crystal & symmetry & case & method & remark & atomic volume [Å^3/atom] & expt. \\
\hline
ordered Sn0.5Ge0.5 & P-3m1 & under 4 GPa & DFT (PBEsol) & - & 26.7 & - \\
AuMnSb & P4/nmm & - & DFT (PBEsol) & not the ground state & 20.3 & AuMnSb (F-43m): volume = 21.58 Å³/atom (diffraction) \\
Co6CuRuAl4 & I4mm & - & HSE06 hybrid DFT & doubtful: it relaxed to a cell whose proportions differ from the given one's by over 8% & 12.4 & - \\
ordered In0.2Ga0.2Al0.6N & R3m & +1.5% (0001) biaxial strain & DFT (PBEsol) & - & 11.9 & - \\
Sc2CoAg & P4/mmm & - & DFT-LDA & - & 16.3 & - \\
Ir2PdGa3 & P4/mmm & - & HSE06 hybrid DFT & - & 14.1 & - \\
ordered AlP0.125As0.625Sb0.25 & R3m & - & PET-OMAD-S+D3(BJ) (machine-learned potential) & - & 23.3 & - \\
KInS & P2_1/m & +3% (001) biaxial strain & PET-OMat-S (machine-learned potential) & - & 33.6 & - \\
SrCaZrPbO6 & R3 & - & r2SCAN meta-GGA & - & 14.0 & - \\
AuIn3As2Te2 & P-4m2 & under 2 GPa & PET-OMat-S (machine-learned potential) & - & 30.8 & - \\
ordered Mg0.25Zn0.75O & Cmmm & uniaxial [100] strain of -0.8% & rigid-ion Morse (force field) & - & 9.1 & - \\
Tl2CuSbS4 & I-42m & - & DFT-LDA & - & 25.8 & - \\